triclinic zinc metagermanate in No. 2 by MACE-MPA-0 (machine-learned potential) → formation enthalpy -1.64 eV per atom
rhombohedral Ag3Co3O4 in No. 166 by r2SCAN (remark: not the ground state) → mass per unit volume 6.249 g cm⁻³, mean NN distance 1.932 Å, cell parameter a 5.959 Å, unit cell dimension c 14.63 Å, average distance from the Co site to its 2 nearest neighbors 1.818 Å
Ta2Mo in P-3m1 by r2SCAN → ρ_0λ along c 7.216 10⁻¹⁶ Ω m²
tetragonal NiAuMg2 in No. 123 by PET-OMat-S (machine-learned potential) → formation enthalpy -0.36 eV per atom
rhombohedral Ag3Pt5 in No. 166 by HSE06 → calculated bandgap energy 0.00 eV
orthorhombic Zn2AuAgZr2 in No. 38 by HISS → D(E) averaged from about 0.4 eV below to about 0.4 eV above E_F 0.486 states/eV per atom, mixing energy relative to ZrAgZn and ZrAuZn in the P-6m2 structure -1.161 meV/atom
monoclinic AlInSe2Te in No. 8 by r2SCAN+rVV10 → calculated bandgap energy 0.00 eV
TiMo5Pt2 in P-4m2 by BEEF-vdW → calculated bandgap energy 0.00 eV
FrTlIBr in P2/m by PBEsol → modulus of rigidity (Hill average) 5.61 GPa, Young's modulus (Voigt–Reuss–Hill average) 14.92 GPa, highest Γ-point phonon frequency of the simulation cell 76.37 1/cm, mixing energy relative to FrTlBr2 and FrTlI2 in the R-3m structure 15.41 meV/atom, ν_VRH 0.329, longitudinal sound velocity v_l (polycrystalline) 1.955 km s⁻¹
cubic Mo2MgO4 in No. 227 by PET-MAD-S 1.6 (machine-learned potential) → lowest zone-center optical phonon frequency (negative if imaginary) -590.9 1/cm
SrSn4Se5 in Immm, -2% uniaxial strain along [010] by mTASK → calculated bandgap energy 0.71 eV
Sc4Bi3SbSe4 in I4mm by PET-OMat-S (machine-learned potential) → transverse sound velocity v_t of the polycrystalline aggregate 2.037 km s⁻¹, Debye characteristic temperature from elastic data 229.2 K
ZnIn4N4S in R3m by r2SCAN+rVV10 → formation enthalpy -0.29 eV per atom
hexagonal ZnHgSSe in No. 186 by PET-OMat-S (machine-learned potential) → lowest zone-center optical phonon frequency (negative if imaginary) 24.87 1/cm
monoclinic SnCuLaS3 in No. 11, (001)-plane biaxial strain: +2% by vdW-DF-cx → calculated direct gap E_g,dir 1.551 eV
tetragonal Cu2ZrSc3 in No. 123, (001)-plane biaxial strain: +2.4% by vdW-DF3-opt2 → D(E) averaged from about 0.2 eV below to about 0.2 eV above E_F 0.910 states/eV per atom, ⟨σ_∥⟩ (tension positive) 3.167 GPa
γ-gallium selenide, +1.6% strain along [11-20], no Poisson relaxation by r2SCAN+D3(BJ) → calculated direct gap E_g,dir 1.288 eV; vs lab value: unstrained GaSe (R3m): band gap = 2.1 eV (Photoluminescence)
rhombohedral Sn9Si in No. 160, ε_biax = +3% in the (0001) plane, all other strains zero by r2SCAN → lowest zone-center optical phonon frequency (negative if imaginary) 28.47 1/cm
monoclinic GaAlIn2PAs3 in No. 8 by HSE06 → formation enthalpy -0.44 eV per atom
orthorhombic AlGa2ScN4 in No. 25 by PBEsol → compression modulus 176 GPa
orthorhombic Mo3Ta in No. 71 by MACE-MPA-0 (machine-learned potential) → mean atomic volume 16.3 Å³ per atom
tetragonal GaBaLiSb2 in No. 119 by r2SCAN → formation enthalpy -0.80 eV per atom
trigonal MoW3S3Se5 in No. 156, (0001)-plane biaxial strain: +2% by r2SCAN+D3(BJ) → strain energy E_s 12.30 meV/atom, ⟨σ_∥⟩ (tension positive) 4.894 GPa
orthorhombic ZnGaHf in No. 74 by optB86b-vdW → D(E) averaged from about 0.2 eV below to about 0.2 eV above E_F 0.571 states/eV per atom